First-principles data

r2SCAN, from the optical spectrum run on Mg13Ir3 [R-3c] finished: plasma frequency of the Drude term = 3.13 eV
r2SCAN, from the optical spectrum run on orthorhombic ScHf2N3 [Immm] finished: plasma frequency of the Drude term = 7.43 eV
r2SCAN, from the optical spectrum run on tetragonal ThOs2Ge2 [I4/mmm] finished: plasma frequency of the Drude term = 4.25 eV
r2SCAN, from the optical spectrum run on orthorhombic InGe2Te3 [Immm] finished: plasma frequency of the Drude term = 4.35 eV
r2SCAN, from the optical spectrum run on monoclinic Fe5Co4Ge [C2/m] finished: plasma frequency of the Drude term = 4.88 eV
r2SCAN, from the optical spectrum run on Fe2Zn3 [I4/mmm] finished: plasma frequency of the Drude term = 6.44 eV
r2SCAN, from the optical spectrum run on Ru2FeSi [Fm-3m] finished: plasma frequency of the Drude term = 4.65 eV
r2SCAN, from the optical spectrum run on orthorhombic MgPd2Sn2 [Pmmn] finished: plasma frequency of the Drude term = 5.47 eV
r2SCAN, from the optical spectrum run on hexagonal Y3Al [P63/mmc] finished: plasma frequency of the Drude term = 2.62 eV
r2SCAN+rVV10, from the optical spectrum run on orthorhombic Ni8Ge2B3 [Pmmn] finished: plasma frequency of the Drude term = 2.85 eV
r2SCAN, from the optical spectrum run on tetragonal VMo4Si3 [I4/mcm] finished: plasma frequency of the Drude term = 3.08 eV
r2SCAN, from the optical spectrum run on orthorhombic Ba2YCu2CoO7 [Ima2], wavelength: 633, thickness: 10 finished: plasma frequency of the Drude term = 0.69 eV
r2SCAN+rVV10, from the optical spectrum run on orthorhombic Sc3Ni4Si4 [Immm] finished: plasma frequency of the Drude term = 2.82 eV
r2SCAN+rVV10, from the optical spectrum run on hexagonal TiCuSn [P63mc] finished: plasma frequency of the Drude term = 2.14 eV
r2SCAN, from the optical spectrum run on V2Mn3Al [Cmmm] finished: plasma frequency of the Drude term = 3.84 eV
r2SCAN, from the optical spectrum run on rhombohedral Li4Pd3 [R-3m] finished: plasma frequency of the Drude term = 3.95 eV
r2SCAN, from the optical spectrum run on YAlC [Cmcm] finished: plasma frequency of the Drude term = 2.73 eV
r2SCAN, from the optical spectrum run on orthorhombic HfWSi [Pnma] finished: plasma frequency of the Drude term = 3.33 eV
r2SCAN, from the optical spectrum run on orthorhombic SmIrSb [Pnma] finished: plasma frequency of the Drude term = 3.51 eV
r2SCAN, from the optical spectrum run on orthorhombic TiMo [Cmmm] finished: plasma frequency of the Drude term = 6.99 eV
r2SCAN+rVV10, from the optical spectrum run on rhombohedral MgSb3O6 [R-3] finished: plasma frequency of the Drude term = 1.01 eV
r2SCAN, from the optical spectrum run on orthorhombic SrLaCuSi3 [Fmmm] finished: plasma frequency of the Drude term = 2.93 eV
r2SCAN+rVV10, from the optical spectrum run on KNb5Te8 [C2/m] finished: plasma frequency of the Drude term = 1.52 eV
r2SCAN, from the optical spectrum run on ZnGa5O8 [F-43m] finished: plasma frequency of the Drude term = 2.99 eV
PBEsol, from the optical spectrum run on TiNb3C4 [Cmmm], wavelength: 555, thickness: 200 finished: plasma frequency of the Drude term = 6.38 eV
r2SCAN, from the optical spectrum run on Zr4InC3 [P63/mmc] finished: plasma frequency of the Drude term = 3.09 eV
r2SCAN, from the optical spectrum run on tetragonal ScAg2In4 [I4/mmm] finished: plasma frequency of the Drude term = 5.28 eV
PBEsol, from the optical spectrum run on trigonal Ca3N [P-3m1], wavelength: 1064, thickness: 10 finished: plasma frequency of the Drude term = 2.47 eV
r2SCAN+rVV10, from the optical spectrum run on cubic Ti8C3N4 [P4332] finished: plasma frequency of the Drude term = 2.00 eV
r2SCAN+rVV10, from the optical spectrum run on LaRu2Ge2 [I4/mmm], wavelength: 633, thickness: 10 finished: plasma frequency of the Drude term = 4.06 eV
r2SCAN, from the optical spectrum run on hexagonal Sr2Rh12Si7 [P-6] finished: plasma frequency of the Drude term = 2.05 eV
r2SCAN, from the optical spectrum run on orthorhombic SRO [Pnma] finished: plasma frequency of the Drude term = 2.98 eV [measured: SrRuO3 (Pnma): plasma energy = 3.41 eV (film, Drude-Lorentz fit to ellipsometry)]